First-principles data

compound & symmetry & case & measured & method & remark & highest zone-center phonon frequency [cm-1] \\
\hline
YScAl2N4 & Pmm2 & - & - & PET-OMAD-S (machine-learned potential) & without LO-TO splitting & 705 \\
monoclinic In$_{2}$GaAlO$_{6}$ & Cm & - & - & DFT (PBEsol) & without LO-TO splitting & 741 \\
epsilon-cobalt monosilicide & - & under biaxial strain of +1.2% in the (001) plane & unstrained CoSi (B20 cubic, P213): highest zone-centre phonon 423.4 cm⁻¹ (single crystal, 40 K, inelastic neutron scattering) & DFT (PBEsol) & without LO-TO splitting & 434 \\
orthorhombic TaMoW$_{2}$ & Pmmm & - & - & DFT (PBEsol) & without LO-TO splitting & 256 \\
SnCdSeTe & P4/mmm & - & - & PET-OMAD-S (machine-learned potential) & without LO-TO splitting & 146 \\
cubic TlPbBr$_{3}$ & Pm$\bar{3}$m & - & - & MACE-MPA-0 (machine-learned potential) & without LO-TO splitting & 94 \\
In5Al2N7 & R-3m & - & - & PET-MAD-S 1.6 (machine-learned potential) & without LO-TO splitting & 642 \\
hexagonal potassium lithium sulfate & - & - & - & DFT (PBE) & without LO-TO splitting & 1129 \\
tetragonal K$_{2}$ZrWO$_{6}$ & P4/mmm & - & - & PET-MAD-S 1.6 (machine-learned potential) & without LO-TO splitting & 859 \\
rhombohedral InGaPAs & R3m & biaxially strained by +2.4% in the (0001) plane, cell otherwise fixed & - & GFN1-xTB (tight binding) & without LO-TO splitting & 303 \\
TaWN2 & Pmm2 & +1% biaxial strain in the (010) plane, other dimensions held & - & DFT (PBEsol) & without LO-TO splitting & 583 \\
tetragonal aluminium phosphate & I$\bar{4}$ & uniaxially strained by +2.4% along [110], zero transverse strain & - & AM05 & without LO-TO splitting & 1060 \\
trigonal TiNb$_{3}$Cu$_{6}$Al$_{2}$ & P$\bar{3}$m1 & - & - & PET-OMat-S (machine-learned potential) & without LO-TO splitting & 263 \\
ScInN2 & P4/mmm & - & - & DFT (PBEsol) & without LO-TO splitting & 507 \\
Zr5VN6 & C2/m & - & - & MACE-MPA-0 (machine-learned potential) & without LO-TO splitting & 511 \\
trigonal HfSSe & P3m1 & - & - & DFT-LDA & without LO-TO splitting & 311 \\
Pb2ZrHfO6 & P4mm & on the lattice of Pb2ZrTiO6 & - & DFT (PBE) & without LO-TO splitting & 714 \\
cubic WNb & Pm$\bar{3}$m & P = 16 GPa & - & PET-MAD-S 1.6 (machine-learned potential) & without LO-TO splitting & 221 \\
rhombohedral AlTaCSi & R3m & - & - & PET-OMat-S (machine-learned potential) & without LO-TO splitting & 639 \\
trigonal tellurium & P3$_{1}$21 & - & highest zone-centre phonon 141.1 cm⁻¹ (hexagonal (trigonal) tellurium, Raman) & PET-OMat-S (machine-learned potential) & doubtful: it relaxed to a cell whose proportions differ from the given one's by over 8%; without LO-TO splitting & 132 \\
trigonal WMoS$_{2}$Se$_{2}$ & P3m1 & - & - & PBE+D3(BJ) & without LO-TO splitting & 437 \\
tetragonal Li$_{2}$MgTa$_{2}$O$_{7}$ & I4/mmm & - & - & MACE-MPA-0+D3(BJ) (machine-learned potential) & without LO-TO splitting & 858 \\
hexagonal niobium monocarbide & P6$_{3}$/mmc & - & - & DFT (PBEsol) & without LO-TO splitting & 687 \\
orthorhombic In$_{5}$P$_{2}$As$_{3}$ & Imm2 & under biaxial strain of +2% in the (010) plane & - & PET-MAD-S 1.6 (machine-learned potential) & without LO-TO splitting & 307 \\